Computed values

formula  space group  functional  computed band gap [eV]  measured
orthorhombic RhBr$_2$Cl  Fddd  hybrid DFT (HSE06)  2.88  -
CuInP2Se6  P31c  hybrid DFT (HSE06)  1.70  -
chalcopyrite CdSnAs2  I-42d  hybrid DFT (HSE06)  0.28  band gap 0.26 eV
half-Heusler MnPtSn  F-43m  DFT (r2SCAN)  0.00  -